compound & symmetry & method & result & observed \\
\hline
KTaS3 & Cmc21 & HSE06 & calculated smallest direct gap 0.91 eV & - \\
Y$_{3}$FeO$_{6}$ & No. 38 & HSE06 & calculated smallest direct gap 4.04 eV & - \\
AgSiAs & No. 160 & HSE06 & calculated smallest direct gap 1.87 eV & - \\
MnZr$_{2}$Cl$_{6}$ & No. 164 & r2SCAN+U & calculated smallest direct gap 1.09 eV & - \\
rock-salt LiCl & - & HSE06 & calculated smallest direct gap 7.78 eV; crystallographic density D$_{x}$ 2.11 g/cm³; formation energy with respect to competing phases 23 meV per atom & band gap 9.4 eV, density 2.068 g/cm³ (rock salt, 295 K, X-ray density) \\
TlInS$_{2}$-III & No. 194 & PBE & calculated smallest direct gap 1.12 eV & TlInS2 (monoclinic layered, C2/c): smallest direct gap 2.28 eV (300 K, optical measurements) \\
Fr$_{2}$TiF$_{6}$ & No. 166 & HSE06 & calculated smallest direct gap 7.31 eV; crystallographic density D$_{x}$ 5.12 g/cm³; formation energy with respect to competing phases 6 meV per atom & - \\
KYTe$_{2}$ & No. 166 & HSE06 & calculated smallest direct gap 3.03 eV & - \\
MgFeCrO$_{4}$ & No. 91 & r2SCAN & calculated smallest direct gap 1.42 eV & - \\
TiVO4 & Pnc2 & HSE06 & calculated smallest direct gap 2.17 eV & - \\
Rb4LiAlO4 & I222 & HSE06 & calculated smallest direct gap 4.63 eV & - \\
Cs$_{2}$MgF$_{4}$ & No. 139 & HSE06 & calculated smallest direct gap 8.76 eV & - \\